Calculated properties

## Pd$_{13}$Ni$_{3}$ (Amm2, no. 38), (100) facet
DFT-r2SCAN results
specific surface energy: 1.7 J/m2

## Ti$_{2}$S$_{3}$ (titanium(III) sulfide) (P6$_{3}$/mmc, no. 194)
DFT-r2SCAN results
calculated bandgap: 0.0 eV

## LuSiBO$_{5}$ (P2$_{1}$/c, no. 14)
DFT-r2SCAN results
enthalpy of formation: -3.2 eV per atom

## Li$_{2}$Te$_{2}$O$_{5}$ (lithium ditellurite) (P2$_{1}$, no. 4)
DFT-r2SCAN results
volume per atom: 13 Å³ per atom
measured: Li2Te2O5 (P21/c): volume = 13.79 Å³/atom (diffraction)

## WIr$_{3}$Pb$_{4}$O$_{14}$ (R$\bar{3}$m, no. 166)
DFT-r2SCAN results
total magnetic moment per atom: 0.1 μB/atom

## MgKB$_{3}$O$_{6}$ (C222$_{1}$, no. 20)
DFT-r2SCAN results
enthalpy of formation: -2.6 eV per atom

## InAgSi$_{2}$As$_{4}$ (I$\bar{4}$, no. 82)
a fit to the RPA's screening (on r²SCAN's bands) results
inverse range of the dielectric screening: 1.21 Å⁻¹

## ZrGe$_{7}$O$_{16}$ (I$\bar{4}$, no. 82)
DFT-HSE06 results
calculated bandgap: 5.8 eV

## HgMnTeO6 (P-31c)
r²SCAN+U results
elastic shear modulus: 36 GPa
modulus of elasticity in tension: 100 GPa

## Hf2CI2 (P21/m)
r²SCAN+rVV10 results
total magnetic moment per atom: 0.0 μB/atom

## NbKTe$_{2}$ (P6$_{3}$/mmc, no. 194), elements: metals
r²SCAN+rVV10 results
formation energy E$_{f}$ of the most favorable swap defect between two different elements: 4.25 eV

## RhYGe$_{2}$ (Cmcm, no. 63), (131) facet
DFT-r2SCAN results
r2SCAN molecular adsorption energy of H$_{2}$: -0.21 eV

## Ti$_{2}$Ba$_{3}$O$_{7}$ (I4/mmm, no. 139), (001) facet
DFT-r2SCAN results
ionization potential (IP): 3.4 eV

## AlSr$_{2}$PN$_{4}$ (I$\bar{4}$, no. 82)
DFT-HSE06 results
calculated bandgap: 4.6 eV

## HgCrO4 (Pmn21), (010) surface
r²SCAN+U results
adsorption energy E$_{ads}$ of NH$_{3}$ on a surface metal or metalloid cation: -0.56 eV

## Ru$_{2}$ThSi$_{2}$ (I4/mmm, no. 139)
r²SCAN+rVV10 results
enthalpy of formation: -1.0 eV per atom